Simulation summary

1. Hg7O3Cl2 (space group Pbcm), -1% biaxial strain in the (001) plane: hybrid DFT (HSE06) lattice parameter along the a axis 6.493 Å, cell parameter along the b axis 11.66 Å, c-axis length 14.97 Å, crystal density 8.921 g/cm³, avg. NN distance rNN 2.226 Å, min. O–1NN distance 2.023 Å; vs measured: Hg7O3Cl2 (Pbcm): a = 6.471, b = 11.796, c = 13.89 Å (diffraction, on the paper's own axes)
2. Ag4BaAs2 (space group R-3m, #166): SevenNet-l3i5 (machine-learned potential) (remark: without LO-TO splitting) top zone-centre optical mode 140 cm^-1
3. CaCrRh2 (space group P4/mmm): r²SCAN-L ΔHf -0.15 eV/atom
4. Ca2MgS3 (space group P-3m1, #164): hybrid DFT (HSE06) calculated smallest valence-to-conduction band gap at the same k-point 4.434 eV, harmonic average of the effective mass of holes over crystal directions 0.508 m₀
5. Ga2Se2Te (space group I41md, #109), (001) biaxial strain, ε = -1.5%: SOGGA average volume per atom 26.9 Å³ per atom; vs measured: unstrained Ga2Se2Te (I41md): volume = 28.26 Å³/atom (diffraction)
6. Ba5Bi2OSe (space group P4/mmm): DFT (LDA) calculated smallest valence-to-conduction band gap at the same k-point 0.424 eV
7. Ni8Ag (space group I4/mmm, #139): MACE-MPA-0 (machine-learned potential) bulk elastic modulus 182 GPa
8. BaLaTi2O6 (space group P4/mmm, #123), at 10 GPa: SCAN calculated E_gap 0.00 eV
9. PdTl6 (space group P4/mmm, #123), lattice fixed to that of PdIn6: HSE12s+SOC electronic DOS in a window of about ±0.2 eV centered on the Fermi energy 0.365 states/eV per atom
10. La3In2Ga (space group P-3m1, #164): DFT (r2SCAN) average volume per atom 29.6 Å³ per atom
11. V2GaS4 (space group I41/amd, #141), [110] axis strained by +2%, remaining dimensions unchanged: hybrid DFT (HSE06) largest local spin magnetic moment μ_spin 2.087 μB
12. YMnFeSi2 (space group C2): optPBE-vdW (remark: doubtful: it includes the strain energy of another functional's geometry) ΔHf -0.60 eV/atom